Simulation summary

Formula & Symmetry & Case & Functional & Result & expt. \\
\hline
trigonal barium zinc niobium oxide Ba$_{3}$ZnNb$_{2}$O$_{9}$ & P-3m1 & - & DFT (r2SCAN) & optical dielectric constant 4.72; min. optical phonon freq. (Γ point) 96 cm⁻¹; frequency of the highest optical mode at the Γ point (LO–TO splitting included) 787 cm⁻¹; lowest polar phonon frequency 96 cm⁻¹; Δn(0) 1.74 & - \\
tetragonal intermetallic LuFe$_{4}$Al$_{8}$ & I4/mmm & gap: HSE06 & r²SCAN, with independent particles & thickness for OD 3 at 193 nm 41 nm; real part of the film's complex refractive index at 193 nm 1.34; film extinction coefficient at 193 nm 2.67 & - \\
pseudobrookite Fe$_{2}$TiO$_{5}$ & - & - & r²SCANh & E$_{g}$ (r2SCANh) 3.04 eV; difference between the direct and fundamental band gaps (r2SCANh) 0.00 eV & band gap = 2.3 eV (pseudobrookite, single crystal, approximate value) \\
Pr5Si4 & P41212 & - & DFT (r2SCAN) & volume per atom 27 Å³ per atom & volume = 25.97 Å³/atom (diffraction) \\
triclinic samarium palladium oxide Sm$_{4}$PdO$_{7}$ & P-1 & - & DFT (r2SCAN) & incompressibility 149 GPa & - \\
tetragonal titanium molybdenum nitride Ti$_{4}$MoN$_{4}$ & I4/m & - & r²SCAN, from the optical spectrum & free-carrier plasma energy 3.66 eV & - \\
tetragonal cadmium beryllium telluride Cd$_{4}$BeTe$_{5}$ & I-4 & - & B3LYP & volume per atom 34 Å³ per atom & - \\
trigonal Mg$_{3}$Bi$_{2}$ & - & - & DFT (r2SCAN) & incompressibility 41 GPa & bulk modulus = 37 GPa (trigonal CaAl2Si2-type, 300 K, equation of state fit to powder XRD) \\